## Re2SSe2Te (space group P-1), sheet, 2 layers
HISS results
conduction-band effective mass: 1.82 m_0

## BiSbSc2Te6, Br atom occupying a Te lattice site (site 1 of 6) in a sheet, sublattice concentration 1/12
PBEsol results
remark: doubtful: the moment doesn't fit the electron count, so bands are partly filled on this k-mesh
total spin magnetic moment of the cell: 0.724 μ_B
maximum local spin moment: 0.091 μ_B

## MgTe5Y4 (space group I4/m)
PBEsol results
electronic density of states near the Fermi level (within about 0.4 eV): 0.570 states/eV per atom

## N2Sc2Zr (space group R-3m)
PBEsol results
remark: without LO-TO splitting
ω_max(Γ): 525 1/cm

## Mg3SSe4Zn2 (space group C2)
PBEsol results
volume per atom: 23.9 Å³/atom

## MnFe2Al (space group I4/mmm), Zn substituting for Al, 1 in 8
optPBE-vdW results
theoretical HOMO-LUMO gap: 0.000 eV

## Mg2V2O7 (space group C2/c), neutral O vacancy (site 3 of 4), 44-atom cell, from the pure elements
r2SCAN results
E_form: 5.77 eV

## cubic AlH6K2Li
RPA@r²SCAN results
remark: doubtful: it includes the strain energy of another functional's geometry
E_form: -0.37 eV atom⁻¹

## VTaO4 (space group P21/c), (010) surface, 7.0 Å film
GAM results
ionization potential (IP): 5.32 eV

## Ge5Si (space group P21), Sn atom occupying a Ge lattice site (site 2 of 5), sublattice concentration 1/20
optB88-vdW results
theoretical HOMO-LUMO gap: 0.046 eV

## Cu3Si2Sr (space group P63/mmc)
vdW-DF3-opt1 results
electronic density of states near the Fermi level (within about 0.4 eV): 0.376 states/eV per atom

## BrCoTe (space group C2/m)
PBEsol+DMFT results
largest paramagnetic-state d-shell local moment at long times: 0.079 μ_B
max. instantaneous d moment: 1.391 μ_B

## Mn2Zn5, film, in (001) orientation,, ~10 Å thick ({11-23} of the parent hexagonal lattice)
PBEsol results
remark: not the ground state
WF: 4.05 eV

## S6TaZr2 (space group C2/m), atomically thin sheet, number of layers: 1
r2SCAN results
remark: doubtful
WF: 5.31 eV

## AgI4Li2Na (1 0 0) surface (space group I-42m), 9.9 Å thick layer
PBEsol results
theoretical lowest direct band-gap energy E_dir: 2.514 eV

## CaO4Ru (space group I41/amd)
r2SCAN results
maximum local spin moment: 0.891 μ_B

## plumbic oxide (space group Pnma), Hf atom occupying a Pb lattice site, sublattice concentration 1/8
PET-MAD-S 1.6 (machine-learned potential) results
energy of substitution: -8.12 eV

## AlB2-type scandium diboride (space group P6/mmm), Ga atom occupying a B lattice site, sublattice concentration 1/16
rSCAN results
electronic density of states near the Fermi level (within about 0.4 eV): 0.291 states/eV per atom

## rocksalt silver monobromide
r²SCAN+D4 results
theoretical maximum gap around the Fermi energy: 1.246 eV
theoretical HOMO-LUMO gap: 1.246 eV
measured: band gap = 2.5 eV (powder, UV-vis diffuse reflectance)

## Pb2CdSnTe4 (space group P4mm), (110) surface, 15.8 Å film
HSE06 results
remark: doubtful
theoretical band gap Eg: 0.50 eV

## Al3Ir2PdZr3, film, in (10-10) orientation,, about 12 Å thick, orientation given in the ordered crystal's axes, with tantalum in place of the outermost zirconium
PBEsol results
theoretical band gap Eg: 0.00 eV

## Rh2Sn (0 0 1) surface (space group Pnma), 8.0 Å thick layer
r2SCAN results
WF: 4.63 eV

## N2TiW (space group P3m1), O atom occupying a N lattice site (next to 1 Ti and 3 W), 25% O doping
PBEsol results
electronic density of states near the Fermi level (within about 0.4 eV): 0.510 states/eV per atom

## CuHfPd2 (1 1 0) surface (space group P4/mmm), 7.1 Å thick layer
r2SCAN results
electronic density of states near the Fermi level (within about 0.2 eV): 0.344 states/eV per atom